{"formula": "orthorhombic NiErSi₃", "sg": "#65", "xc": "DFT-PBE", "mean atomic volume [Å³ per atom]": 16.1, "lab value": "volume = 16.12 Å³/atom (295 K, diffraction)"}
{"formula": "6H-ZnS", "case": "under biaxial strain of +0.8% in the (0001) plane", "xc": "DFT-PBEsol", "mean atomic volume [Å³ per atom]": 19.4, "lab value": "unstrained ZnS (8-layer polytype, P63mc): volume = 19.71 Å³/atom (diffraction)"}
{"formula": "rhombohedral AlGa₂LuO₆", "sg": "#146", "case": "ordered, space group R3, 54% unlike pairs", "xc": "SevenNet-l3i5 (machine-learned potential)", "mean atomic volume [Å³ per atom]": 10.5}
{"formula": "monoclinic GeSi₂O₆", "sg": "#5", "xc": "rigid-ion Morse (force field)", "remark": "without LO-TO splitting", "highest-frequency Γ mode without LO–TO splitting [cm-1]": 1048}